Calculated properties

formula	space group	case	theory	remark	result	experiment
CaAuCuSi2	I-4m2, tetragonal	in the CaNiCuSi2 lattice	DFT-r2SCAN	-	mean density of states in a window of roughly ±0.2 eV centred on EF 0.248 states/eV per atom; isotropically averaged Drude plasma energy 5.893 eV; ab-plane unscreened plasma frequency 5.668 eV; intraband plasma energy for polarisation parallel to the c axis 6.319 eV; orientationally averaged ρλ figure of merit 13.44 10⁻¹⁶ Ω m²; ab-plane ρ × λ 14.66 10⁻¹⁶ Ω m²	-
NaLi3Be2TeS3	Cm, monoclinic	-	optB88-vdW	doubtful: it includes the strain energy of another functional's geometry	excess enthalpy over a mechanical mixture of Cm NaLi3Be2S4 and Cm NaLi3Be2Te4 20.20 meV per atom	-
BeZnS2	P-4m2	+3% biaxial strain in the (001) plane	WC	-	average volume per atom 17.1 Å^3/atom	-
MoIr2	Cmcm, orthorhombic	-	DFT-r2SCAN	-	mean density of states in a window of roughly ±0.2 eV centred on EF 0.633 states/eV per atom	-
ordered Sn0.5Si0.5Se2	I-4, tetragonal	-	DD-r2SCANH	-	theoretical band gap Eg 2.97 eV	-
CuBC4N4	P-43m	+2.4% biaxial strain in the (111) plane	DFT-r2SCAN	-	softest optical mode frequency at q = 0 (negative if unstable) 88.72 cm^-1; relative permittivity εr (electronic contribution, averaged over directions) 3.095; isotropically averaged refractive index n(λ → ∞) 1.759; Δn (ne − no) -0.030	-
YScAlN3	P3m1, trigonal	-1% strain applied along the [0001] axis	DFT-PBEsol	-	softest optical mode frequency at q = 0 (negative if unstable) 151.2 cm^-1; direction-averaged lattice contribution to the thermal conductivity at 300 K 8.832 W/(m·K); κL perpendicular to c at 300 K 9.100 W/(m·K); κph ∥ c at 300 K 8.296 W/(m·K); mean phonon thermal conductivity κph at 300 K, excluding phonon-isotope scattering 8.833 W/(m·K)	-
Pd2InF8	C2/m	-	PET-MAD-S 1.6 (machine-learned potential)	without LO-TO splitting	highest Γ-point phonon frequency 584 cm^-1	-
Hg3SSe2	Cc	-	BEEF-vdW	-	shear modulus (VRH average) 11.76 GPa; E_VRH 32.06 GPa; Poisson's ratio (Voigt–Reuss–Hill average) 0.364; vL (polycrystal) 2.764 km s⁻¹; transverse wave speed cT in a polycrystalline solid 1.280 km s⁻¹; Debye temperature ΘD from the average sound velocity 137.3 K	-
MnZn2CoSe4	P-42m, tetragonal	-	HSE03	-	theoretical band gap Eg 1.66 eV	-
Ni2Ga2Al	P-3m1, trigonal	(0001) in-plane biaxial strain of +1%	SOGGA	doubtful	E_strain 2.459 meV per atom	-
Cs2AgCl	P4/mmm, tetragonal	-	MGGAC	doubtful	electron effective mass 0.74 m₀	-
PbCd5Te3S3	P1, triclinic	-	DFT-HSE06	doubtful: it includes the strain energy of another functional's geometry	excess enthalpy over a mechanical mixture of R3 PbCd5S6 and R3 PbCd5Te6 -0.912 meV per atom	-
AgTl2GaF6	P-3m1, trigonal	-	DFT-PBEsol	-	elastic constant C33 64.35 GPa; elastic constant C44 2.13 GPa; Poisson's ratio (Voigt–Reuss–Hill average) 0.296	-
C40 chromium disilicide	P6_222, hexagonal	-	SevenNet-l3i5 (machine-learned potential)	-	formation enthalpy -0.39 eV per atom	formation enthalpy = -23.1 kcal/mol (298 K)
PbSn3Te3Se	Amm2, orthorhombic	-	DFT-r2SCAN	without LO-TO splitting	highest Γ-point phonon frequency 134 cm^-1	-
SiGe4C	P3m1, trigonal	+1.5% strain applied along the [1-100] axis	r2SCAN+SOC	-	average volume per atom 18.9 Å^3/atom	-
AuAlSe2	R-3m, rhombohedral	-	DFT-HSE06	-	theoretical band gap Eg 1.92 eV	-
ordered InTe0.5S0.5	Pmn2_1, orthorhombic	-	B3LYP	-	theoretical band gap Eg 2.12 eV	-
Lu2BiSbO6	R3, rhombohedral	+1% (0001) biaxial strain, out-of-plane dimension fixed	SCAN0	-	theoretical band gap Eg 5.03 eV	-
ordered In0.75Al0.25Sb	Pmm2, orthorhombic	-	DFT-r2SCAN	-	max. Γ phonon freq. (computed cell) 303.3 cm^-1	-
Li2GaScO4	I-4, tetragonal	-	DFT-PBEsol	doubtful	mh* (harmonic average over directions) 3.811 m₀	-
Y2Ni6B	Fm-3m, cubic	-	DFT-PBEsol	-	average volume per atom 12.8 Å^3/atom	-
MgZn3S4	Amm2	-	DFT-HSE06	-	theoretical band gap Eg 3.60 eV	Zn0.75Mg0.25S (alloy, P63mc): band gap = 3.95 eV (film, 300 K, optical transmission)